Computed values

At the PBEsol on HSE06 bands with spin–orbit coupling level, rutile GeO2 [P42/mnm] (-1.5% biaxial strain in the (001) plane) shows an orientation-averaged electron mobility at 300 K of 417.2 cm² V⁻¹ s⁻¹, an electron mobility at 300 K averaged over directions in the strained plane of 365.3 cm² V⁻¹ s⁻¹ and an electron mobility μ_⊥ (perpendicular to the strained plane, T = 300 K) of 521.1 cm² V⁻¹ s⁻¹.

According to PBEsol on HSE06 bands with spin–orbit coupling, Zn2SSe [P3m1] (-1% biaxial strain in the (0001) plane) has an orientation-averaged electron mobility at 300 K of 515.4 cm² V⁻¹ s⁻¹, an electron mobility at 300 K averaged over directions in the strained plane of 505.0 cm² V⁻¹ s⁻¹, an electron mobility μ_⊥ (perpendicular to the strained plane, T = 300 K) of 536.1 cm² V⁻¹ s⁻¹, a direction-averaged hole drift mobility at 300 K of 83.87 cm² V⁻¹ s⁻¹, a mean μ_p within the strained plane at T = 300 K of 111.4 cm² V⁻¹ s⁻¹ and a μ_h,⊥ (⊥ to strained plane, T = 300 K) of 28.72 cm² V⁻¹ s⁻¹.

In experiments on unstrained ZnO (zincite, P63mc), the electron mobility is 200 cm²/(V s) (lattice mobility). According to PBEsol on HSE06 bands with spin–orbit coupling, ZnO [F-43m] (+1.5% biaxial strain in the (001) plane) has an orientation-averaged electron mobility at 300 K of 314.8 cm² V⁻¹ s⁻¹, an electron mobility at 300 K averaged over directions in the strained plane of 313.9 cm² V⁻¹ s⁻¹ and an electron mobility μ_⊥ (perpendicular to the strained plane, T = 300 K) of 316.4 cm² V⁻¹ s⁻¹.

Experimentally, AlSb (F-43m) has an electron mobility of 200 cm²/(V s) (295 K, Hall mobility) and a hole mobility of 420 cm²/(V s) (cubic, 300 K). At the PBEsol on HSE06 bands with spin–orbit coupling level, B3 AlSb shows an orientation-averaged electron mobility at 300 K of 344.2 cm² V⁻¹ s⁻¹, an electron mobility μ_e in the loading direction at T = 300 K of 344.2 cm² V⁻¹ s⁻¹, an average μ_e perpendicular to the stress direction at T = 300 K of 344.2 cm² V⁻¹ s⁻¹, a direction-averaged hole drift mobility at 300 K of 462.9 cm² V⁻¹ s⁻¹, a longitudinal hole mobility μ_h (along the stress, T = 300 K) of 462.9 cm² V⁻¹ s⁻¹ and a μ_p (⊥ stress, avg., 300 K) of 462.9 cm² V⁻¹ s⁻¹.

Measurements on unstrained GaP (F-43m) find an electron mobility of 250 cm²/(V s) (300 K, handbook's upper value for pure samples) and a hole mobility of 135 cm²/(V s) (295 K, Hall mobility). According to PBEsol on HSE06 bands with spin–orbit coupling, zincblende GaP [No. 216] (+1.5% biaxial strain in the (001) plane) has an orientation-averaged electron mobility at 300 K of 465.6 cm² V⁻¹ s⁻¹, an electron mobility at 300 K averaged over directions in the strained plane of 619.8 cm² V⁻¹ s⁻¹, an electron mobility μ_⊥ (perpendicular to the strained plane, T = 300 K) of 157.2 cm² V⁻¹ s⁻¹, a direction-averaged hole drift mobility at 300 K of 470.0 cm² V⁻¹ s⁻¹, a mean μ_p within the strained plane at T = 300 K of 394.9 cm² V⁻¹ s⁻¹ and a μ_h,⊥ (⊥ to strained plane, T = 300 K) of 620.2 cm² V⁻¹ s⁻¹.

Measurements on unstrained AlAs (F-43m) find a hole mobility of 105 cm²/(V s) (300 K). Measurements on unstrained AlAs (cubic, F-43m) find an electron mobility of 180 cm²/(V s) (300 K). According to PBEsol on HSE06 bands with spin–orbit coupling, zincblende AlAs [No. 216] (+3% uniaxial strain along [001]) has an orientation-averaged electron mobility at 300 K of 473.9 cm² V⁻¹ s⁻¹, an electron mobility μ_e in the loading direction at T = 300 K of 602.8 cm² V⁻¹ s⁻¹, an average μ_e perpendicular to the stress direction at T = 300 K of 409.5 cm² V⁻¹ s⁻¹, a direction-averaged hole drift mobility at 300 K of 300.9 cm² V⁻¹ s⁻¹, a longitudinal hole mobility μ_h (along the stress, T = 300 K) of 219.6 cm² V⁻¹ s⁻¹ and a μ_p (⊥ stress, avg., 300 K) of 341.5 cm² V⁻¹ s⁻¹.

Experimentally, unstrained SnS2 (P-3m1) has an electron mobility of 50 cm²/(V s) (single crystal). According to PBEsol on HSE06 bands with spin–orbit coupling, 2H-SnS2 [P-3m1] (-2.25% uniaxial strain along [1-100]) has an orientation-averaged electron mobility at 300 K of 97.20 cm² V⁻¹ s⁻¹, an electron mobility μ_e in the loading direction at T = 300 K of 61.57 cm² V⁻¹ s⁻¹, an average μ_e perpendicular to the stress direction at T = 300 K of 115.0 cm² V⁻¹ s⁻¹, a direction-averaged hole drift mobility at 300 K of 15.87 cm² V⁻¹ s⁻¹, a longitudinal hole mobility μ_h (along the stress, T = 300 K) of 10.89 cm² V⁻¹ s⁻¹ and a μ_p (⊥ stress, avg., 300 K) of 18.37 cm² V⁻¹ s⁻¹.

According to PBEsol on HSE06 bands with spin–orbit coupling, wurtzite BeO [P63mc] has an orientation-averaged electron mobility at 300 K of 456.3 cm² V⁻¹ s⁻¹, an electron mobility in the ab plane at 300 K of 458.5 cm² V⁻¹ s⁻¹ and an electron mobility (∥ c, 300 K) of 451.8 cm² V⁻¹ s⁻¹.

At the PBEsol on HSE06 bands with spin–orbit coupling level, trigonal GaBP2 [No. 156] (+3% biaxial strain in the (0001) plane) shows an orientation-averaged electron mobility at 300 K of 117.8 cm² V⁻¹ s⁻¹, an electron mobility at 300 K averaged over directions in the strained plane of 144.6 cm² V⁻¹ s⁻¹, an electron mobility μ_⊥ (perpendicular to the strained plane, T = 300 K) of 64.31 cm² V⁻¹ s⁻¹, a direction-averaged hole drift mobility at 300 K of 456.2 cm² V⁻¹ s⁻¹, a mean μ_p within the strained plane at T = 300 K of 510.2 cm² V⁻¹ s⁻¹ and a μ_h,⊥ (⊥ to strained plane, T = 300 K) of 348.1 cm² V⁻¹ s⁻¹.

As measured, unstrained InN (P63mc) has an electron mobility of 3300 cm²/(V s). As measured, unstrained InN (wurtzite, P63mc) has a hole mobility of 30 cm²/(V s) (300 K). According to PBEsol on HSE06 bands with spin–orbit coupling, wurtzite InN [No. 186] (+1.5% biaxial strain in the (0001) plane) has an orientation-averaged electron mobility at 300 K of 5089 cm² V⁻¹ s⁻¹, an electron mobility at 300 K averaged over directions in the strained plane of 5506 cm² V⁻¹ s⁻¹, an electron mobility μ_⊥ (perpendicular to the strained plane, T = 300 K) of 4255 cm² V⁻¹ s⁻¹, a direction-averaged hole drift mobility at 300 K of 60.91 cm² V⁻¹ s⁻¹, a mean μ_p within the strained plane at T = 300 K of 46.46 cm² V⁻¹ s⁻¹ and a μ_h,⊥ (⊥ to strained plane, T = 300 K) of 89.83 cm² V⁻¹ s⁻¹.

According to PBEsol on HSE06 bands with spin–orbit coupling, trigonal SrAlGeH [No. 156] (-1% biaxial strain in the (0001) plane) has an orientation-averaged electron mobility at 300 K of 156.4 cm² V⁻¹ s⁻¹, an electron mobility at 300 K averaged over directions in the strained plane of 213.4 cm² V⁻¹ s⁻¹, an electron mobility μ_⊥ (perpendicular to the strained plane, T = 300 K) of 42.50 cm² V⁻¹ s⁻¹, a direction-averaged hole drift mobility at 300 K of 223.7 cm² V⁻¹ s⁻¹, a mean μ_p within the strained plane at T = 300 K of 260.6 cm² V⁻¹ s⁻¹ and a μ_h,⊥ (⊥ to strained plane, T = 300 K) of 150.0 cm² V⁻¹ s⁻¹.

In the lab, unstrained InP (F-43m) shows a hole mobility of 150 cm²/(V s) (low-field). In the lab, unstrained InP (sphalerite, F-43m) shows an electron mobility of 4600 cm²/(V s) (298 K). According to PBEsol on HSE06 bands with spin–orbit coupling, zincblende InP [No. 216] (+2% uniaxial strain along [111]) has an orientation-averaged electron mobility at 300 K of 3875 cm² V⁻¹ s⁻¹, an electron mobility μ_e in the loading direction at T = 300 K of 4030 cm² V⁻¹ s⁻¹, an average μ_e perpendicular to the stress direction at T = 300 K of 3797 cm² V⁻¹ s⁻¹, a direction-averaged hole drift mobility at 300 K of 206.2 cm² V⁻¹ s⁻¹, a longitudinal hole mobility μ_h (along the stress, T = 300 K) of 89.98 cm² V⁻¹ s⁻¹ and a μ_p (⊥ stress, avg., 300 K) of 264.2 cm² V⁻¹ s⁻¹.

Experiment gives unstrained ZnS (zincblende, F-43m) an electron mobility of 165 cm²/(V s) (300 K, intrinsic). Experiment gives unstrained ZnS (β, zincblende, F-43m) a hole mobility of 10 cm²/(V s). At the PBEsol on HSE06 bands with spin–orbit coupling level, zinc-blende ZnS [F-43m] (+1.6% biaxial strain in the (001) plane) shows an orientation-averaged electron mobility at 300 K of 446.4 cm² V⁻¹ s⁻¹, an electron mobility at 300 K averaged over directions in the strained plane of 447.2 cm² V⁻¹ s⁻¹, an electron mobility μ_⊥ (perpendicular to the strained plane, T = 300 K) of 444.8 cm² V⁻¹ s⁻¹, a direction-averaged hole drift mobility at 300 K of 62.42 cm² V⁻¹ s⁻¹, a mean μ_p within the strained plane at T = 300 K of 54.53 cm² V⁻¹ s⁻¹ and a μ_h,⊥ (⊥ to strained plane, T = 300 K) of 78.19 cm² V⁻¹ s⁻¹.

At the PBEsol on HSE06 bands with spin–orbit coupling level, cubic BAs (+1.5% biaxial strain in the (001) plane) shows an orientation-averaged electron mobility at 300 K of 1987 cm² V⁻¹ s⁻¹, an electron mobility at 300 K averaged over directions in the strained plane of 2762 cm² V⁻¹ s⁻¹, an electron mobility μ_⊥ (perpendicular to the strained plane, T = 300 K) of 435.8 cm² V⁻¹ s⁻¹, a direction-averaged hole drift mobility at 300 K of 6778 cm² V⁻¹ s⁻¹, a mean μ_p within the strained plane at T = 300 K of 7055 cm² V⁻¹ s⁻¹ and a μ_h,⊥ (⊥ to strained plane, T = 300 K) of 6225 cm² V⁻¹ s⁻¹.

In the lab, SnO2 (P42/mnm) at ambient pressure shows an electron mobility of 240 cm²/(V s) (approximate) and an electron mobility of 260 cm²/(V s) (approximate). In the lab, SnO2 (rutile, P42/mnm) at ambient pressure shows an electron mobility of 250 cm²/(V s). At the PBEsol on HSE06 bands with spin–orbit coupling level, rutile SnO2 [No. 136] (at 1.5 GPa) shows an orientation-averaged electron mobility at 300 K of 334.9 cm² V⁻¹ s⁻¹, an electron mobility in the ab plane at 300 K of 286.3 cm² V⁻¹ s⁻¹ and an electron mobility (∥ c, 300 K) of 432.0 cm² V⁻¹ s⁻¹.

In experiments on ZnGeN2 (phase not stated), the electron mobility is 17 cm²/(V s) (298 K, Hall mobility, highest among MOCVD films on sapphire, unintentional n-type 2e18-2e19 cm-3). According to PBEsol on HSE06 bands with spin–orbit coupling, rhombohedral ZnGeN2 [No. 166] (+0.5% biaxial strain in the (0001) plane) has an orientation-averaged electron mobility at 300 K of 205.8 cm² V⁻¹ s⁻¹, an electron mobility at 300 K averaged over directions in the strained plane of 221.4 cm² V⁻¹ s⁻¹, an electron mobility μ_⊥ (perpendicular to the strained plane, T = 300 K) of 174.8 cm² V⁻¹ s⁻¹, a direction-averaged hole drift mobility at 300 K of 63.87 cm² V⁻¹ s⁻¹, a mean μ_p within the strained plane at T = 300 K of 51.42 cm² V⁻¹ s⁻¹ and a μ_h,⊥ (⊥ to strained plane, T = 300 K) of 88.78 cm² V⁻¹ s⁻¹.